We ran PBE on ZnMn2Te3 in P-3m1 (-1.5% uniaxial strain along [0001], other dimensions held) and found that its total magnetic moment per atom is 1.4 μ_B/atom.
When InMn2NaSe4 in I-42m is calculated with PBE+U, the total magnetic moment per atom is 0.0 μ_B/atom.
When FePt in R-3m is calculated with optB86b-vdW (remark: not the ground state), the total magnetic moment per atom is 0.0 μ_B/atom. When FePt (P4/mmm) is measured, the saturation moment per atom is 1.7 μB (magnetization).
When a nanosheet of NiClI (+1% biaxial strain in its plane) is calculated with PBEsol, the total magnetic moment per atom is 0.7 μ_B/atom.
We ran PBE on Ga6Co2Zr3 in Pmmn and found that its total magnetic moment per atom is 0.0 μ_B/atom.
We ran PBE on cubic lanthanum cobaltate in Pm-3m (at 3 GPa) and found that its total magnetic moment per atom is 0.3 μ_B/atom. In experiments on LaCoO3 (perovskite, pseudocubic), the saturation moment per atom is 0.7 μB (10 K, per Co, at 25 kOe in plane; epitaxial film, tensile-strained on SrTiO3/Si(100), SQUID magnetometry).
When Mn3SnN in R-3m (+0.5% biaxial strain in the (0001) plane) is calculated with LAK, the total magnetic moment per atom is 0.0 μ_B/atom. Experiment gives unstrained Mn3SnN (perovskite, Pm-3m) a saturation moment per atom of 0.396 μB (ferromagnetic, per Mn atom).
When Sn2Fe3Mn3N2 in P-4m2 is calculated with TPSS (remark: doubtful), the total magnetic moment per atom is 0.2 μ_B/atom.